First-principles data

r²SCAN+D3(BJ) predicts that GaSe (space group P63/mmc) (on the lattice of GaS) has a theoretical Eg (direct) of 2.308 eV. Experimentally, unstrained GaSe (P63/mmc) has a smallest direct gap of 1.97 eV (powder, diffuse reflectance).
r²SCAN predicts that Ag2CdSiS4 (space group Pmn21) (-0.8% biaxial strain in the (010) plane) has an energy difference ΔE with respect to the unstrained lattice of 0.605 meV/atom and a mean in-plane stress σ∥ (positive = tensile) of -0.554 GPa.
GGA-PBEsol gives Al4P3Sb (space group I-42m) (on the lattice of Ga4P3Sb) a theoretical energy gap of 0.93 eV.
r²SCAN gives α-TiAu (uniaxial [001] strain of +0.8%) a V/N of 16.9 Å³ per atom. When unstrained TiAu (Pm-3m) is measured, the volume is 17.23 Å³/atom (diffraction).
HSE predicts that IrRhZnSn (space group F-43m) has a mean density of states in a window of roughly ±0.2 eV centred on EF of 0.353 states/eV per atom and a mean magnitude of the group velocity on the Fermi surface of 5.190 10⁵ m/s.
r²SCAN gives fluorite-type lutetium dihydride (space group Fm-3m) (shear strain of +1.5% between the [001] and [110] directions) a minimum optical phonon frequency ω_min at the Γ point (imaginary modes negative) of 960.6 1/cm, a λ of 0.326 and a mean free path of electrons at 300 K of 10.23 nm.
MACE-MPA-0 (machine-learned potential) predicts that Sr2AgMg (space group P4/mmm) has a bulk modulus B of 22 GPa.
PET-OMat-S (machine-learned potential) predicts that WPt (space group Pmma) has a heat of formation of -0.25 eV atom⁻¹.
mBEEF gives VPd (space group Pmma) a mean density of states in a window of roughly ±0.2 eV centred on EF of 1.205 states/eV per atom and a mean magnitude of the group velocity on the Fermi surface of 2.884 10⁵ m/s.
GGA-PBEsol predicts that ordered BaAl0.5Ga1.5O4 (space group P1) has a V/N of 15.4 Å³ per atom.
GGA-PBEsol gives NiAu4Cu (space group P4/mmm) an elastic constant C33 of 189.6 GPa, an elastic constant C44 of 68.98 GPa, a Hill-averaged Poisson ratio of 0.404, a polycrystalline P-wave velocity of 3.678 km s⁻¹, a transverse wave speed cT in a polycrystalline solid of 1.475 km s⁻¹ and a θD from elastic constants of 201.8 K.
optB88-vdW predicts that AlPO4 (aluminum phosphate) (space group P2_1) (biaxially strained by -1.2% in the (001) plane) has a theoretical energy gap of 5.49 eV. Experiment gives unstrained AlPO4 (phase not stated) an optical gap of 8.1 eV.
r²SCAN+SOC predicts that Au2GeSSe2 (space group Imm2) has a mean density of states in a window of roughly ±0.2 eV centred on EF of 0.373 states/eV per atom.
GW (G0W0 from r²SCAN) predicts that Cs2YSbTe4 (space group P2/m) has a theoretical Eg (direct) of 2.050 eV.
GGA-PBEsol predicts that CsSbCl6 (cesium hexachloroantimonate) (space group R-3) (biaxially strained by +1.2% in the (0001) plane) (remark: doubtful: two programs disagree under PBEsol) has a birefringence (ne − no) of 0.045.
HSE predicts that HfTaNb2C2 (space group P3m1) has a theoretical energy gap of 0.00 eV.
PET-MAD-S 1.6 (machine-learned potential) predicts that SnGe6C (space group Pm) has a V/N of 21.1 Å³ per atom.
HSE predicts that CuAgZnSiSTe3 (space group P1) (biaxially strained by -0.8% in the (001) plane) has a theoretical Eg (direct) of 1.194 eV, an energy difference ΔE with respect to the unstrained lattice of 0.670 meV/atom and a mean in-plane stress σ∥ (positive = tensile) of -0.517 GPa.
HSE predicts that ordered Ga0.75Al0.25P0.25As0.75 (space group P3m1) (ε_biax = +2% in the (0001) plane, all other strains zero) has a theoretical Eg (direct) of 1.359 eV, an energy difference ΔE with respect to the unstrained lattice of 10.29 meV/atom and a mean in-plane stress σ∥ (positive = tensile) of 3.534 GPa.
r²SCAN gives Mo2RhNi (space group Pmmm) an electron-phonon resistivity at 300 K of 18.3 uOhm cm.
GGA-PBEsol gives Co3Pt6Ni2Pd (space group P-1) a net magnetic moment μ of 0.77 μB per atom.
GGA-PBEsol gives KCa2InBr6 (space group R3) a V/N of 33.8 Å³ per atom.
HSE predicts that hcp magnesium (uniaxially strained by -3.6% along [11-20], zero transverse strain) has a theoretical energy gap of 0.00 eV. In experiments on unstrained Mg (P63/mmc), the band gap is 0 eV (a metal, no gap).
HISS+SOC predicts that Zn2SnSe4 (space group P-42m) has an electron effective mass m* of 0.18 m0.
LDA+SOC gives BaSr2As2 (space group P-3m1) (remark: doubtful: it includes the strain energy of another functional's geometry) a heat of formation of -1.14 eV atom⁻¹.
r²SCAN predicts that Fe5NiGa2 (space group I4/mmm) has a V/N of 12.0 Å³ per atom.
MACE-MPA-0 (machine-learned potential) gives TiIn3 (space group I4/mmm) a V/N of 21.3 Å³ per atom.
WC gives TiMnCoGe (space group F-43m) (remark: without LO-TO splitting) a highest Γ-point phonon frequency of 287 1/cm.
BLYP predicts that Li6PO5Br (space group F-43m) (at the lattice parameters of Li6PO5Cl) has a theoretical energy gap of 5.74 eV.
GGA-PBEsol gives CaZnGeSe4 (space group I-4) a V/N of 26.4 Å³ per atom.
AM05 gives K2GeAs2 (space group Ibam) a theoretical energy gap of 0.90 eV.
r²SCAN+D4 predicts that Ga5AlN6 (space group P3m1) has a V/N of 11.1 Å³ per atom.